DFT results

crystal	space group	case	measured	method	remark	result
orthorhombic CuCrSnSe4	No. 74	-	-	GAM	-	average volume per atom 24 Å3/atom
SrPdSb	P-6m2	(11-20) surface, 11.3 Å film	-	HSE06 hybrid DFT	doubtful: it includes the strain energy of another functional's geometry	γ_surf 0.9 J m⁻²
antiperovskite Ca3SnO	No. 221	-	-	HSE06 hybrid DFT	-	computed Eg 0.4 eV
Sr2MgPd4Si3	P-4m2	Pb substituting for Si (4-fold site), 1 in 12	-	r2SCAN+rVV10+SOC	-	substitutional energy 0.1 eV
cubic BaIr2	No. 212	-	-	HSE06 hybrid DFT	-	computed Eg 0.0 eV
(100)-oriented tetragonal BaMnIrAs2 surface	No. 119	5.9 Å thick film	-	r2SCAN meta-GGA	not the ground state	DOS near EF (about ±0.2 eV) 0.426 states/eV per atom; spin polarization near the Fermi level 12.50 %; maximum local spin moment 3.904 μB
HgVO3	P-1	sheet, 2 layers	-	EV93	-	ionization potential 7.1 eV
Cd2Mg3ZnS6	Pm	-	-	vdW-DF3-opt1	doubtful: it includes the strain energy of another functional's geometry	excess enthalpy over a mechanical mixture of R3m CdZn2S3 and R3m CdMg2S3 4.549 meV/atom
Na2InGaSe4	I-4	-	-	DFT (PBEsol)	-	average volume per atom 28 Å3/atom
orthorhombic CsMg3CdAs3	No. 25	neutral Mg antisite on the Cd site, supercell of 32 atoms	-	MS-B86bl	-	computed maximum gap around the Fermi energy 1.342 eV; computed gap between the highest occupied and lowest unoccupied levels 1.342 eV
rhombohedral ZnInPS	No. 160	Ag dopant on a Zn site, 1 out of 7	-	HSE06 hybrid DFT	-	computed maximum gap around the Fermi energy 1.756 eV; computed gap between the highest occupied and lowest unoccupied levels 0.000 eV
hexagonal IrGa2	No. 189	-	-	r2SCAN+SOC	-	DOS near EF (about ±0.4 eV) 0.275 states/eV per atom
orthorhombic BeGeN2	No. 33	-	BeGeN2 (Pmc21): band gap 4.9 eV (powder, diffuse reflectance)	HSE06 hybrid DFT	-	computed Eg^dir 5.095 eV
BaCoTaO5	C2/c	-	-	DFT (PBEsol)	-	ΔEf -2.3 eV atom⁻¹
CoSn	-	(10-10) surface slab, ~10 Å thick, outermost Sn replaced by Pb	-	BEEF-vdW	-	DOS near EF (about ±0.2 eV) 0.987 states/eV per atom; spin polarization near the Fermi level -53.68 %; maximum local spin moment 1.066 μB
trigonal Ni3Au3InSn5	No. 156	-	-	HSE06 hybrid DFT	-	DOS near EF (about ±0.4 eV) 0.346 states/eV per atom
rhombohedral Y3BiO6	No. 148	La dopant on an Y site, 1 out of 12	-	r2SCAN meta-GGA	-	substitutional energy 0.5 eV
(11-20)-oriented hexagonal RbLuO2 surface	No. 194	5.1 Å thick film	-	BEEF-vdW	-	EA 2.0 eV
monoclinic Zr6CN4O	No. 5	-	-	DFT (PBEsol)	-	longitudinal sound velocity vl (polycrystalline) 7.809 km/s; shear sound speed (polycrystalline) 4.502 km/s; Debye temperature from elastic constants 650.4 K
hexagonal Sr2PdCuAs2	No. 187	Ba dopant on a Sr site, 1 out of 8	-	PET-MAD-S 1.6 (machine-learned potential)	-	substitutional energy 0.2 eV
trigonal Co6NiCu3	No. 156	Pd dopant on a Cu site (site 1 of 3), Pd doping level: 11.1%	-	DFT (PBEsol)	-	DOS near EF (about ±0.4 eV) 0.954 states/eV per atom; spin polarization near the Fermi level -56.65 %; total spin moment per cell 30.48 μB; maximum local spin moment 1.671 μB
Y2NiZn	Fm-3m	-	-	r2SCAN meta-GGA	-	DOS near EF (about ±0.2 eV) 0.573 states/eV per atom; mean carrier speed at the Fermi energy 4.477 10⁵ m/s
(101)-oriented tetragonal Sc3Pt2In surface	No. 123	9.4 Å thick film	-	vdW-DF2	-	DOS near EF (about ±0.2 eV) 0.774 states/eV per atom
monoclinic GaAl2Sb3	No. 3	Pb dopant on a Ga site, 1 out of 4	-	r2SCAN meta-GGA	-	computed gap between the highest occupied and lowest unoccupied levels 0.000 eV
(100)-oriented tetragonal ScIn2AlN4 surface	No. 82	9.6 Å thick film	-	r2SCAN+D3(BJ)	-	EA 5.1 eV
(010)-oriented orthorhombic ordered Sc0.6Ga0.4N surface	No. 71	8.9 Å thick film	-	HSE06 hybrid DFT	-	average distance from each atom to its closest neighbor 2.138 angstrom; slab thickness between the outermost nuclei 6.728 angstrom; min. internuclear distance 2.100 angstrom
rhombohedral SnS2	No. 166	Ca dopant on a Sn site (site 2 of 2), 1 out of 12	-	DFT-LDA	doubtful: the moment doesn't fit the electron count, so bands are partly filled on this k-mesh	total spin moment per cell 1.77 μB; maximum local spin moment 0.416 μB
monoclinic Zn5SSe2Te2	No. 8	-	-	DFT (PBEsol)	-	minimum optical phonon frequency ω_min at the Γ point (imaginary modes negative) 48.44 cm⁻¹
(10-10)-oriented trigonal Ni2CuIn2 surface	No. 164	10.7 Å thick film	-	HSE06 hybrid DFT	-	computed Eg 0.0 eV
FePt3	P4/mmm	Ir substituting for Pt (site 2 of 2), 1 in 24	-	r2SCAN meta-GGA	-	substitutional energy 0.5 eV
tetragonal MgLa12In3	No. 123	-	-	HSE06 hybrid DFT	-	DOS near EF (about ±0.4 eV) 1.065 states/eV per atom
cubic ordered Ta0.5Nb0.5W	No. 216	Zr dopant on a Ta site, Zr doping level: 25%	-	r2SCAN+SOC	-	DOS near EF (about ±0.4 eV) 0.801 states/eV per atom